Computed values

r²SCAN predicts that LaSc₈Ge₂S₈ in P2/m has a mass per unit volume of 3.82 g cm⁻³, an E_coh of 5.50 eV/atom and a density of states at the Fermi level of 0.295 per eV per atom.

r²SCAN predicts that SrCaBiTaO₆ in P2₁ has a formation energy of -2.8 eV/atom.

r²SCAN predicts that TaGe in P4/nmm has a mass per unit volume of 12.58 g cm⁻³, an E_compound − E_competing phases of 164 meV atom⁻¹, an E_coh of 6.09 eV/atom and a density of states at the Fermi level of 0.48 per eV per atom.

r²SCAN predicts that the (001) surface of TaWSi3P in Amm2 has a surface formation energy of 2.0 J/m^2.

Measurements on NbAs (I41md) find a volume of 17.39 Å³/atom (diffraction). r²SCAN predicts that NbAs in Pmmn has a volume per atom of 17 Å³/atom.

r²SCAN predicts that La₃Ge₅ in R32 has a volume per atom of 25 Å³/atom.

r2SCAN+rVV10 predicts that ZnGa2GeP4 in I-4 has a volume per atom of 20 Å³/atom.

r2SCAN+U predicts that Mn₂Sc₃AlO₈ in P2₁/m has a mass per unit volume of 4.47 g cm⁻³ and an E_compound − E_competing phases of 97 meV atom⁻¹.